Calculated properties

simple cubic BiBaO₃, under an applied pressure of 4 GPa by GGA-PBEsol => volume 16 Å³/atom; vs expt.: BiBaO3 (C2/m) at ambient pressure: volume 16.35 Å³/atom (diffraction)